Computed values

Within PBEsol+DMFT, Li2VI3F in Immm is found to have a largest local d moment surviving at long times in the paramagnet of 2.978 Bohr magnetons and a maximum equal-time d-shell moment of 3.039 Bohr magnetons.
Within HSE03, Ti₄ZnInC₂ in P-6m2, #187 is found to have an average DOS within approximately ±0.2 eV of the Fermi level of 0.437 states/eV per atom.
Within r2SCAN meta-GGA, MgCd₂O₃ in P-3m1, #164 (biaxially strained by -0.75% in the (0001) plane) is found to have an E(ε) − E(0) of 1.201 meV atom⁻¹ and an avg. in-plane stress (+ = tension) of -1.962 GPa.
Within PBEsol+U, BiAsO4 in Pbcn (remark: doubtful) is found to have a harmonic mean of the directional hole effective masses of 0.782 m₀.
As measured, Li2AgSn (F-43m) has a volume of 17.58 Å³/atom (diffraction). Li₂AgSn in F-43m, #216 was studied in DFT (PBEsol), where its cell volume per atom equals 17.0 Å³/atom.
Within B3LYP, CuAl3P2Se2 in P-4m2 is found to have a calculated bandgap energy of 2.54 eV.
ScAlN₂ in P3m1, #156 (at a pressure of 7.5 GPa) was studied in r2SCAN meta-GGA, where its lowest ω_opt(Γ) (< 0 if imaginary) equals 215.2 cm^-1, its orientation-averaged phonon thermal conductivity at room temperature equals 80.07 W/(m·K), its κL perpendicular to c at room temperature equals 86.56 W/(m·K), its c-axis lattice thermal conductivity at room temperature equals 67.07 W/(m·K) and its average κL at room temperature (isotopically pure) equals 80.11 W/(m·K).
As measured, CoGa (Pm-3m) has a volume of 11.92 Å³/atom (diffraction). Within PET-OMAD-S (machine-learned potential), B2 CoGa in Pm-3m is found to have a cell volume per atom of 11.5 Å³/atom.